1. tetragonal PbTiO3 (P4mm): PBEsol hole eff. mass (directional harmonic avg.) 0.469 m₀
2. cubic BaZrO3 (Pm-3m), -0.75% biaxial strain in the (001) plane: GW (G0W0@PBEsol) calculated band gap 4.82 eV [experiment: unstrained BaZrO3 (Pm-3m): band gap 5.02 eV (powder, diffuse reflectance)]
3. NiAs-type chromium antimonide: PBE magnetic moment per atom 1.40 μB per atom
4. BiGeSbTe4 (I-4m2, No. 119): PBE volume per atom 34.1 Å³ per atom
5. lithium oxide (Li$_2$O) (No. 224): GW (G0W0@LDA) calculated minimum direct band gap 5.282 eV
6. Zr$_{11}$VO$_{24}$ (No. 25), (001)-plane biaxial strain: +3%, cell clamped out of plane: HSEsol calculated band gap 2.81 eV
7. In2AlSb3 (Imm2): r2SCAN lowest Γ-point phonon frequency excluding acoustic modes (imaginary reported as negative) 44.17 cm⁻¹
8. AlGa$_3$Sb$_4$ (No. 215), -2.4% equibiaxial strain in (110): PBE (remark: doubtful: the gap is so narrow that the bands may be crossed or inverted) calculated minimum direct band gap 0.146 eV
9. SnPb$_5$C$_4$Ge$_2$ (No. 156), at 0.5 GPa: LDA density of states N(E) averaged over approximately E$_F$ ± 0.4 eV 0.193 states/eV per atom
10. Cu$_3$BiPAs$_2$ (No. 187): r2SCAN density of states N(E) averaged over approximately E$_F$ ± 0.2 eV 0.715 states/eV per atom
11. Ni$_3$Cu$_3$Sn$_2$ (No. 166): PBE density of states N(E) averaged over approximately E$_F$ ± 0.2 eV 0.431 states/eV per atom
12. rock-salt titanium nitride: revPBE volume per atom 9.8 Å³ per atom [experiment: volume 9.51 Å³/atom (diffraction)]
13. GeSi$_3$ (No. 160): B3PW91 calculated band gap 1.65 eV
14. Rb$_2$Pd$_3$CrO$_6$ (No. 166): r2SCAN magnetic moment per atom 0.17 μB per atom
15. L21 TaRu$_2$Al: PBEsol bulk modulus K 262 GPa
16. rhombohedral lithium niobate (No. 161), +2.4% equibiaxial strain in (11$\bar{2}$0): HSE06@PBE calculated band gap 5.37 eV [experiment: unstrained LiNbO3 (R3c): band gap 4.0 eV (approximate value)]